Compound	Space group	Case	Functional	Average volume per atom [Å^3/atom]	experimental value
InCu3O2	Cmce	-	SevenNet-0 (machine-learned potential)	14.9	-
Sb2Se2Te	R-3m	+3% biaxial strain parallel to (0001)	PBE+D3(BJ)	28.6	unstrained Sb2Se2Te (R3m): volume 28.79 Å³/atom (diffraction)
LaAlO3	Imma	-	DFT (PBE)	11.2	LaAlO3 (Pm-3m): volume 11.11 Å³/atom (diffraction)
rock-salt PbSe	-	-	CHGNet 0.3.0 (machine-learned potential)	30.0	volume 28.71 Å³/atom (diffraction)
CuScO2	P4/mmm	-	DFT (PBE)	10.7	CuScO2 (P63/mmc): volume 12.74 Å³/atom (290 K, diffraction)
InF3	Pm-3m	-	MACE-MPA-0+D3(BJ) (machine-learned potential)	18.4	InF3 (R-3c): volume 15.19 Å³/atom (diffraction)
Ga2Al2AsP3	Fmm2	+2% uniaxial strain along [010]	PBE+D4	21.0	-
NiAuMg2	P4/mmm	+0.5% biaxial strain parallel to (110)	revPBE	16.7	-
Cd2CoWO6	P21/c	-	PBE+U	12.0	-
ordered AlAs0.25Sb0.75	R3m	+1% biaxial strain parallel to (0001)	DFT (PBE)	29.1	-
InAl2N3	Cc	+0.75% biaxial strain parallel to (010)	PET-MAD-S 1.6 (machine-learned potential)	12.0	-
LiSbS2	C2/c	+0.8% uniaxial strain along [010]	SevenNet-0 (machine-learned potential)	21.8	-
MoSi7C8	R3m	pressurized to 4 GPa	GFN1-xTB (tight binding)	11.4	-
zinc-blende SiGe	F-43m	-	PW91	22.4	-
ordered In0.5Ga0.5P	R-3m	-	PET-OMAD-S (machine-learned potential)	18.3	-
ordered In0.6Al0.4Sb	I-4m2	-	AM05	32.8	-
SnGe2Te3	C2/m	-	DFT (PBE)	29.0	-
CrTaO4	I41md	-	CHGNet 0.3.0 (machine-learned potential)	11.3	-
Ge2PbSiN4	I-4	-	PET-OMAD-S (machine-learned potential)	13.3	-
Pb2SnS2Se	I4mm	+1% [100] uniaxial strain	DFT (PBEsol)	26.1	-
AlGe2TaO6	Fm-3m	pressurized to 2 GPa	DFT (LDA)	10.8	-
ordered Zr0.5Ti0.5O2	P-4m2	-	DFT (PBE)	10.9	-
CsGaSeTe	Fmmm	-	PET-OMAD-S (machine-learned potential)	32.7	-
ordered W0.5Mo0.5N	P63/mmc	-	DFT (PBEsol)	9.9	-